MACE-MPA-0 (machine-learned potential) run on BiO₃Ru (No. 160) finished: polycrystalline shear modulus in the Voigt-Reuss-Hill approximation = 42.71 GPa, E_Hill = 114.3 GPa, C11 = 179.9 GPa, C12 = 97.88 GPa, C13 = 85.45 GPa, C33 = 163.1 GPa
PBEsol run on B₄N₃P (No. 215) finished: calculated Eg (direct) = 1.516 eV
PET-MAD-S 1.6 (machine-learned potential) run on GeO₈Zr₃ (No. 121), -1% uniaxial deformation along [110] finished: strain energy per atom = 0.987 meV/atom, stress along the uniaxial loading direction (positive for tension) = -2.958 GPa
vdW-DF run on hcp silver (remark: without LO-TO splitting) finished: highest Γ-point phonon frequency = 155 cm-1
MACE-MPA-0 (machine-learned potential) run on Ge₂IrNi₃Si₂ (No. 6) finished: lowest q = 0 optical phonon frequency ν_opt (minus sign if imaginary) = 93.25 cm-1
PBEsol run on GaInO₃ (No. 161) finished: harmonic mean of the directional hole effective masses = 1.512 m0
PET-OMAD-S (machine-learned potential) run on KHF₂ (potassium bifluoride) (No. 140), biaxially strained by +2.4% in the (110) plane, cell otherwise fixed finished: strain energy per atom = 2.997 meV/atom, average in-plane stress (tensile positive) = 1.422 GPa
MACE-MPA-0 (machine-learned potential) run on ordered Mg₀.₃₇₅Cd₀.₆₂₅S₀.₈₇₅Se₀.₁₂₅ (No. 156) finished: C44 = 13.25 GPa
revPBE run on Pd (palladium) (No. 225) finished: volume per atom = 15.6 Å³/atom [experimental value: volume 14.75 Å³/atom (diffraction)]
RPBE run on NiO (nickel oxide), 2D sheet, uniaxially strained in-plane by +2.4%, normal to a shortest lattice vector, remaining dimensions unchanged finished: density of states within about 0.2 eV of the Fermi energy = 0.646 states/eV per atom, spin polarization around the Fermi energy = -52.37 %, maximum atom-resolved spin moment = 1.061 μB, strain energy per atom = 7.574 meV/atom, 2D uniaxial stress σ (positive in tension) = 2.469 N/m
PBE+U run on Cr₅Fe₂Na₅O₁₂ (No. 5) finished: formation energy = -2.01 eV/atom
SevenNet-l3i5 (machine-learned potential) run on tetragonal hafnium oxide finished: C44 = 8.12 GPa, Poisson's ratio (Voigt–Reuss–Hill average) = 0.371 [experimental value: HfO2 (phase not stated): Poisson's ratio 0.25 (bulk value)]
LDA run on Na2TaNbO6 (R-3), -3% uniaxial strain along [0001], other dimensions held finished: calculated Eg (direct) = 2.457 eV
MACE-MPA-0 (machine-learned potential) run on K3TaNb2O9 (Cm), +2% biaxial strain in the (100) plane finished: strain energy per atom = 6.684 meV/atom, average in-plane stress (tensile positive) = 3.802 GPa
PBEsol run on Ni₂Ge (dinickel germanide) (No. 194), at p = 3 GPa finished: change in cell volume = -1.441 %
rev-vdW-DF2 run on LiO₂Sb (No. 99), +1.6% uniaxial deformation along [110] finished: volume per atom = 14.6 Å³/atom